formula; space group; measured; theory; volume [Å³ per atom]
La6CdIn; R32; -; r²SCAN; 32.6
LiLuPt2; Fm-3m; -; r²SCAN; 17.0
Lu2TlC; P63/mmc; -; r²SCAN; 21.0
γ-CuI; F-43m; volume = 29.08 Å³/atom (diffraction); HSE; 28.3
Ba6PbBi2; I4/mmm; -; r²SCAN; 47.6
Pb3Ti3O6(BO3)2; P31m; -; r²SCAN; 12.7
Na2BaOsH6; F-43m; -; r²SCAN; 12.2
YHSe; P-6m2; -; r²SCAN; 16.7
half-Heusler LiMgN; -; -; r²SCAN; 10.2
Sr2HfTe4; Pbam; -; r2SCAN+rVV10; 34.7
Sr2Cu2Ga; Immm; -; r²SCAN; 24.2
Na2Zn2AsP; P-6m2; -; GGA-PBEsol; 20.6
Y2Pt2Pb; P4/mbm; -; r²SCAN; 22.5
Zr5Rh3H; P63/mcm; -; r²SCAN; 17.2
Rb3Co2H9; C2/m; -; r²SCAN; 13.0
CsNa2As; Fm-3m; -; r2SCAN+rVV10; 28.0
AuCl; I41/amd; -; r2SCAN+D4; 24.9
LiGa2SbSe2; I-4m2; -; r2SCAN+rVV10; 24.8
Hf4Al3; P6/mmm; -; r²SCAN; 19.1
MgZn(SeO3)2; P21/c; -; r²SCAN; 11.4
Yb3InP; P4/mmm; -; r²SCAN; 27.8
K5Au2AsO4; P-42m; -; r2SCAN+rVV10; 22.9
Sr2GaTaO6; I4/m; volume = 12.27 Å³/atom (298 K, diffraction); r²SCAN; 12.3
orthorhombic CsCaI3; -; -; r2SCAN+rVV10; 44.6